First-principles data

- ruthenium oxide in I4_1/amd, #141: r2SCAN shear modulus 66 GPa, E 178 GPa
- ScIn3S6 in I4_1/amd, #141, wavelength: 580, thickness: 500, diameter: 5, bias: 0, gap: HSE06, bands: semilocal: AMSET (on r2SCAN's bands) μ_e in the photodiode 112.4 cm²/(V s), μ_p in the photodiode 13.8 cm²/(V s)
- Hf3Zr5N8 in P-6m2: r2SCAN shear modulus 174 GPa, E 429 GPa
- Gd2Cu2Sn in Cmmm: Meep, on r2SCAN WGP ER (λ = 365 nm) 25.8 dB, wire-grid transmission for the passed polarisation at 365 nm 65 %
- ZnWN2 in P6_3/mmc, #194: r2SCAN aa component of the lattice thermal conductivity tensor at 300 K (BTE with r2SCAN force constants) 22.28 W/m·K, b-axis κ_l at T = 300 K obtained by solving the BTE with the r²SCAN functional 22.28 W/m·K, phonon thermal conductivity along the c axis at 300 K from r2SCAN Boltzmann transport calculations 6.91 W/m·K, phonon mean free path at 50% cumulative lattice thermal conductivity at 300 K (BTE, r2SCAN) 20.3 nm, average lattice thermal conductivity κ_L at 300 K without isotope scattering (Boltzmann transport equation, r2SCAN) 18.24 W/m·K, 4ph scattering rate Γ_4ph normalised by the total rate for heat-carrying modes at 300 K (BTE with r2SCAN force constants) 20.3 %
- Ta2Ni3Ga in P6_3/mmc, #194, (10-10) surface: r2SCAN electron work function 4.74 eV
- TiFe7 in Im-3m, #229, (1 1 0) surface: r2SCAN surface energy γ 2.42 J m-2
- Sn5S6 in C2/m, #12: r2SCAN+rVV10 net magnetization 0.00 μB/atom
- Li2EuSiTe4 in I-42m, #121, (1 0 0) surface: r2SCAN surface energy γ 0.28 J m-2
- CuHg2GaS4 in I-4: Boltzmann equation in r2SCAN wave-like tunneling fraction of the lattice thermal conductivity at 300 K from the Boltzmann transport equation with r2SCAN 10.47 %, κ_L,max/κ_L,min at 300 K (r2SCAN, BTE) 1.08, lattice thermal conductivity along the least conductive direction at 300 K (BTE, r2SCAN) 0.92 W/m·K, average phonon linewidth-to-frequency ratio at 300 K from the Boltzmann transport equation with r2SCAN 3.68 %, average lattice thermal conductivity at 300 K from the Boltzmann transport equation with r2SCAN 0.97 W/m·K
- Mn3V2O8 in Cmce: r2SCAN+U Λ_50 (r2SCAN+U phonon BTE, 300 K) 37.1 nm, four-phonon contribution to the total scattering rate of heat-carrying phonons at 300 K (BTE, r2SCAN+U) 6.0 %
- Sr3InP3 in Pnma, #62: Boltzmann equation in r2SCAN+rVV10 wave-like tunneling fraction of the lattice thermal conductivity at 300 K from the Boltzmann transport equation with r2SCAN 8.87 %, κ_L,max/κ_L,min at 300 K (r2SCAN, BTE) 2.35, lattice thermal conductivity along the least conductive direction at 300 K (BTE, r2SCAN) 1.41 W/m·K, average phonon linewidth-to-frequency ratio at 300 K from the Boltzmann transport equation with r2SCAN 1.79 %, average lattice thermal conductivity at 300 K from the Boltzmann transport equation with r2SCAN 2.13 W/m·K
- TaMo3 in Fm-3m, #225: r2SCAN volumetric mass density 12.07 g cm⁻³, decomposition energy (negative if stable) 19 meV/atom, cohesive energy of the solid 6.33 eV atom⁻¹, density of states at the Fermi level 0.50 per eV per atom
- CsCl-type TiCo, (2 2 1) surface: r2SCAN surface energy γ 2.63 J m-2
- Cu2GeTe2Se in Imm2, #44: Boltzmann equation in the hybrid HSE06 wave-like tunneling fraction of κ_L at 300 K from the Boltzmann transport equation with HSE06 1.62 %, mean relative phonon linewidth at 300 K (HSE06) 1.8 %
- CeAu2Al2 in P4/nmm, #129: r2SCAN cell volume per atom 20.4 Å3/atom
- Ra3BiO in Pm-3m: r2SCAN+rVV10 cell volume per atom 35.0 Å3/atom
- Pd4Sn in I4/m, #87: phonons alone in r2SCAN, at 300 K electron λ_mfp (300 K, r2SCAN) 18.4 nm
- RuSeS in P2_13, #198: r2SCAN formation energy -0.60 eV atom⁻¹
- B2 LuZn in Pm-3m: r2SCAN cell volume per atom 20.7 Å3/atom [expt.: volume = 21.27 Å³/atom (diffraction)]
- Ca4Se3S in R3m, #160: r2SCAN+rVV10 aa component of the lattice thermal conductivity tensor at 300 K (BTE with r2SCAN force constants) 4.99 W/m·K, b-axis κ_l at T = 300 K obtained by solving the BTE with the r²SCAN functional 4.99 W/m·K, phonon thermal conductivity along the c axis at 300 K from r2SCAN Boltzmann transport calculations 2.95 W/m·K, phonon mean free path at 50% cumulative lattice thermal conductivity at 300 K (BTE, r2SCAN) 16.4 nm, average lattice thermal conductivity κ_L at 300 K without isotope scattering (Boltzmann transport equation, r2SCAN) 4.37 W/m·K, 4ph scattering rate Γ_4ph normalised by the total rate for heat-carrying modes at 300 K (BTE with r2SCAN force constants) 12.1 %
- Ba3Fe2Ge4O14 in C2, #5: r2SCAN+U shear modulus 36 GPa, E 94 GPa
- Bi2FeGaO6 in R3, #146: r2SCAN+U fully quasiharmonic direction-averaged coefficient of linear thermal expansion at 300 K (r²SCAN+U) 10.9 ppm/°C, r²SCAN+U fraction of the positive part of CTE(300 K) compensated by modes with γ_i < 0 6 %
- Ag2MgSiSe4 in I-42m, #121: r2SCAN+rVV10 formation energy -0.57 eV atom⁻¹